First-principles data

InGaAsP (space group Pmm2, #25) by DFT-PBE => V/N 25 A^3/atom
Ga2InAl2N5 (space group R3m) by MACE-MPA-0+D3(BJ) (machine-learned potential) => V/N 10 A^3/atom
Cu2Co3Ni3 (space group P4mm, #99) by DFT-PBE => V/N 11 A^3/atom
BaCuO2 (space group Pmma, #51) by DFT-PBEsol (remark: doubtful) => relative energy vs. the Cmcm polymorph 89.20 meV atom⁻¹
InBN2 (space group P3m1) by r2SCANh => computed Eg^dir 1.859 eV
LaBiAl2O6 (space group P42/mcm, #132) by MACE-MPA-0 (machine-learned potential) => V/N 11 A^3/atom
FeSb (space group Cmcm, #63) by DFT-PBE => average DOS within approximately ±0.4 eV of the Fermi level 0.825 states/eV per atom, highest spin moment of any atom 1.443 μ_B
GaCl3, 2D sheet by DFT-PBE => average nearest-neighbor distance 2.402 Å, height difference Δz between the highest and lowest atoms 2.755 Å, lattice parameter along the a axis 6.145 Å, average distance from the Ga site to its 6 nearest neighbors 2.402 Å
Pt3NiSi4 (space group Pm) by DFT-PBE => minimum first-shell distance around Ni 2.364 Å, maximum first-shell bond length around nickel 2.877 Å
CdZn3STe3 (space group Pm) by Stillinger-Weber (force field) => V/N 27 A^3/atom
TiVSiGe (space group Pmm2) by DFT-PBE => average DOS within approximately ±0.2 eV of the Fermi level 0.597 states/eV per atom
ScLuAl2O6 (space group P-3m1, #164) by DFT (r2SCAN) => directionally averaged hole effective mass (harmonic mean) 1.167 m_0
K2TaNbO6 (space group Fm-3m, #225) by DFT (r2SCAN) (remark: doubtful: it includes the strain energy of another functional's geometry) => E_f -2.9 eV/atom
InAl4N5 (space group R-3m, #166), -2.25% biaxial strain in the (0001) plane by AM05 => directionally averaged hole effective mass (harmonic mean) 0.689 m_0, energy difference ΔE with respect to the unstrained lattice 18.72 meV atom⁻¹, mean biaxial stress (tension positive) -15.29 GPa
La2CdGe (space group Amm2) by PET-OMAD-S (machine-learned potential) => E_f -0.6 eV/atom
Ba2ZrTiO6 (space group Amm2, #38) by HSEsol => computed Eg^dir 4.652 eV
HfO2 (space group P42/nmc) by hybrid DFT (HSE06) => computed electronic band gap 6.3 eV [experimental value: HfO2 (monoclinic, P21/c): band gap 5.8 eV]
Ag2CuIn (space group P4/mmm, #123) by DFT-PBEsol => lowest optical-branch frequency at the BZ center (negative for an imaginary mode) 79.99 cm⁻¹
VN (space group P4/nmm, #129) by DFT (r2SCAN) => Fermi-level density of states 0.739 states/eV per atom, average electron speed at the Fermi level 4.603 10⁵ m/s
HfNBr, 2D sheet by DFT (r2SCAN) => computed electronic band gap 2.5 eV
VNbS4 (space group Cmmm), +1% biaxial strain in the (001) plane by DFT-PBE => magnetic moment per atom 0.2 Bohr magnetons per atom
Au3Ag2In2Sn3 (space group Pm, #6), at 6 GPa by DFT (r2SCAN) => maximum first-shell bond length around tin 3.680 Å, volume strain εV -6.996 %
V4CN3 (space group Pm-3m, #221), at 7.5 GPa by DFT-PBEsol => VRH Poisson's ratio 0.262, aggregate compressional wave velocity VP 10.10 km/s, transverse wave speed cT in a polycrystalline solid 5.732 km/s, Debye temperature (elastic) 936.0 K
AgPSe2 (space group C2/m) by MACE-MPA-0 (machine-learned potential) (remark: doubtful: it relaxed to a cell whose proportions differ from the given one's by over 8%) => bulk elastic modulus 25 GPa
RbOH (space group Cmcm), +2% biaxial strain in the (001) plane by DFT (r2SCAN) (remark: without LO-TO splitting) => highest phonon wavenumber at q = 0 (without LO–TO splitting) 3782 cm⁻¹
zinc-blende GaAs (space group F-43m), +1.5% biaxial strain in the (001) plane by DFT (r2SCAN) => energy difference ΔE with respect to the unstrained lattice 3.816 meV atom⁻¹, mean biaxial stress (tension positive) 1.737 GPa
Pb2ZrTiO6 (space group Pmm2, #25), +1% biaxial strain in the (100) plane by DFT-PBEsol => lattice parameter along the a axis 3.973 Å, b-axis length 8.014 Å, c 4.307 Å, mass per unit volume 7.865 g/cm3, average nearest-neighbor distance 2.034 Å, minimum first-shell distance around O 1.760 Å
wurtzite InSb (space group P63mc, #186), started as wurtzite by DFT-PBE => C44 15.33 GPa, VRH Poisson's ratio 0.282, theoretical Vickers hardness (Hv, empirical model) 2.823 GPa, aggregate compressional wave velocity VP 3.384 km/s, transverse wave speed cT in a polycrystalline solid 1.865 km/s, Debye temperature (elastic) 186.4 K [experimental value: InSb (F-43m): Poisson's ratio 0.298 (isotropic average of measured elastic constants), microindentation hardness 225 kgf/mm², longitudinal speed of sound 3.59 km/s (293 K), transverse speed of sound 1.91 km/s (293 K); InSb (zincblende, F-43m): Debye temperature 203 K (300 K)]
MgCd5O6 (space group Cm, #8) by DFT-PBE => V/N 16 A^3/atom
TlSe (space group I4/mcm, #140) by DFT (r2SCAN) => mass per unit volume 8.429 g/cm3, average nearest-neighbor distance 3.007 Å, lattice parameter along the a axis 12.61 Å, c 5.620 Å, mean first-shell distance at the Se site 2.743 Å [experimental value: TlSe (tetragonal, I4/mcm): density 8.2 g/cm³]
MoTe2, 2D sheet by DFT-PBEsol => average nearest-neighbor distance 2.713 Å, height difference Δz between the highest and lowest atoms 3.616 Å, lattice parameter along the a axis 3.503 Å, average distance from the Te site to its 3 nearest neighbors 2.713 Å
tetragonal Sr2NiMoO6 by DFT (r2SCAN) => magnetic moment per atom 0.0 Bohr magnetons per atom